rhombohedral Al4C3, -1% uniaxial strain along [0001] by PET-OMAD-S (machine-learned potential) => average volume per atom 11 Å³/atom; vs lab value: unstrained Al4C3 (R-3m): volume = 11.42 Å³/atom (diffraction)